TlInSiS4 (Pnma): calculated and measured properties

Volume
- calculated, r2SCAN+rVV10: 26.42 Å³/atom
- lab: 26.02 Å³/atom (diffraction)